Computed values

[r²SCAN] trigonal CaScCu2Ga2 (P-3m1): formation energy = -0.50 eV/atom
[r²SCAN+D4] rhombohedral Mg2In3GaO8 (R-3m): static dielectric constant = 9.4
[PBEsol] tetragonal B2CS (I-42d): single-crystal elastic constant C13 = 108.0 GPa, single-crystal elastic constant C33 = 478.2 GPa, single-crystal elastic constant C44 = 249.4 GPa, Hill-averaged Poisson ratio = 0.130, polycrystalline longitudinal sound velocity = 12.79 km s⁻¹, isotropic aggregate VS = 8.341 km s⁻¹
[PET-OMat-S (machine-learned potential)] trigonal Rh2Ga2Sn (P-3m1): V/N = 17.6 Å^3/atom
[r²SCAN] tetragonal Li2MgCdSb2 (P-4m2) (remark: doubtful): electron effective mass = 0.19 m₀
[PBEsol] trigonal ZnO (P3m1) (remark: without LO-TO splitting): highest-frequency Γ mode without LO–TO splitting = 540 1/cm [experiment: ZnO (P63mc): highest zone-centre phonon = 552 cm⁻¹ (the silent B1 mode, at 10 K, by inelastic neutron scattering, on a single crystal)]
[PBEsol] Ag2CdGeS4 (I-4), +2.25% biaxial strain in the (001) plane: lowest q = 0 optical phonon frequency ν_opt (minus sign if imaginary) = 27.49 1/cm
[AM05] hexagonal CdCu6Si (P-6m2): V/N = 12.4 Å^3/atom
[r²SCAN] trigonal ZrWS2Te2 (P3m1): average DOS within approximately ±0.2 eV of the Fermi level = 0.296 states/eV per atom
[TM] tetragonal BaAu3Ga (I4mm), same cell size and shape as BaAu3Si: calculated bandgap energy = 0.00 eV
[r²SCAN] hexagonal SrNiP (P-6m2): average DOS within approximately ±0.2 eV of the Fermi level = 0.579 states/eV per atom, ⟨vF⟩ = 4.586 10⁵ m/s
[SevenNet-0 (machine-learned potential)] tetragonal La2Pd2PAsO2 (P4mm) (remark: doubtful: it relaxed to a cell whose proportions differ from the given one's by over 8%; without LO-TO splitting): highest-frequency Γ mode without LO–TO splitting = 444 1/cm
[PBEsol] trigonal Sn3Ge8Pb (P3m1) (remark: without LO-TO splitting): highest-frequency Γ mode without LO–TO splitting = 255 1/cm
[LDA] tetragonal Pb4S2SeTe (I-4m2): V/N = 27.1 Å^3/atom
[HSE06] tetragonal Sc3GaAlN5 (I4mm): V/N = 10.4 Å^3/atom
[GFN1-xTB (tight binding)] tetragonal Si3Ge2Sn (I-4m2), -3.6% uniaxial strain parallel to [001] (remark: without LO-TO splitting): highest-frequency Γ mode without LO–TO splitting = 426 1/cm
[HSE06] tetragonal CaSc2Ru (P4/mmm): lowest q = 0 optical phonon frequency ν_opt (minus sign if imaginary) = 83.83 1/cm
[HSE06] cubic Ca2CuSi (Fm-3m): formation energy = -0.23 eV/atom
[r²SCAN] monoclinic Sc6As2PSe3 (C2/m): average DOS within approximately ±0.4 eV of the Fermi level = 0.404 states/eV per atom
[HSE06] monoclinic BaSn2O3 (C2/c), sheared by +1.5% between the [001] and [010] axes: calculated bandgap energy = 1.71 eV
[HSE06] trigonal Ga3AlPAs3 (P3m1), +1% (0001) biaxial strain: lowest q = 0 optical phonon frequency ν_opt (minus sign if imaginary) = 53.30 1/cm
[PET-MAD-S 1.6+D3(BJ) (machine-learned potential)] monoclinic AsP5 (Cm): bulk elastic modulus = 24 GPa
[rigid-ion Morse (force field)] tetragonal Zr3GeO8 (I-42m), +1% (110) biaxial strain: V/N = 11.2 Å^3/atom [experiment: unstrained Zr3GeO8 (I-42m): volume = 10.91 Å³/atom (diffraction)]
[B3PW91] rhombohedral Mg2Zn3S5 (R3m), sheared by +3.38% between the [1-100] and [11-20] axes: calculated bandgap energy = 3.76 eV
[r²SCAN+rVV10] monoclinic MgPb3Sn2Te6 (C2/m): formation energy = -0.49 eV/atom
[MACE-MPA-0 (machine-learned potential)] orthorhombic GaAlNP (Pmn21): formation energy = -0.49 eV/atom
[r²SCAN] orthorhombic SrPtO3 (Imma): lowest q = 0 optical phonon frequency ν_opt (minus sign if imaginary) = 87.34 1/cm
[PBEsol] tetragonal Fr5HCl4 (I4/m) (remark: without LO-TO splitting): highest-frequency Γ mode without LO–TO splitting = 441 1/cm
[r²SCAN] orthorhombic SrCu2GaSn (Imm2): formation energy = -0.28 eV/atom
[r²SCAN] hexagonal TiAs (P63/mmc), +1.5% uniaxial strain parallel to [11-20]: resistivity ρ at 300 K = 39.0 μΩ·cm
[HSE06] orthorhombic Li2AgCl3 (Immm): calculated bandgap energy = 4.10 eV
[r²SCAN+D3(BJ)+SOC] tetragonal LaAg2Al2 (I4/mmm), +1% uniaxial strain parallel to [110]: V/N = 21.2 Å^3/atom